Calculated properties

## gray As (space group R-3m)
SCAN, Reuss's bound, as under hydrostatic pressure results
bulk modulus B0: 20 GPa
experiment: bulk modulus 41.2 GPa (single crystal, single-crystal X-ray diffraction in helium at room temperature)

## pyrophanite (MnTiO3) (space group R-3)
PBE0 results
average volume per atom: 10.8 Å^3/atom
experiment: volume 10.89 Å³/atom (diffraction)

## Fe2SnV (space group Fm-3m)
rev-vdW-DF2 results
m_spin(Fe): 1.34 Bohr magnetons
m_spin(V): 0.00 Bohr magnetons

## Pt3Ta (space group P2_1/m)
r²SCAN results
ΔHf: -0.77 eV/atom

## B2 RuTi (space group Pm-3m)
BLYP results
ΔHf: -0.78 eV/atom
experiment: formation enthalpy -154 kJ/mol (by calorimetry)

## half-Heusler HfPtSn
HSE results
computed VBM–CBM gap: 1.23 eV

## rock-salt BrRb
PBE+D3 results
TO phonon frequency at Γ: 87.6 cm-1
experiment: zone-centre TO phonon 87.6 cm⁻¹ (single crystal)

## alpha-TeO2 (space group P41212)
r²SCAN0 results
ion-clamped dielectric constant: 4.37
experiment: electronic permittivity 5.38 (alpha, tetragonal paratellurite, single crystal, along c, 300 K, FT-IR reflectance)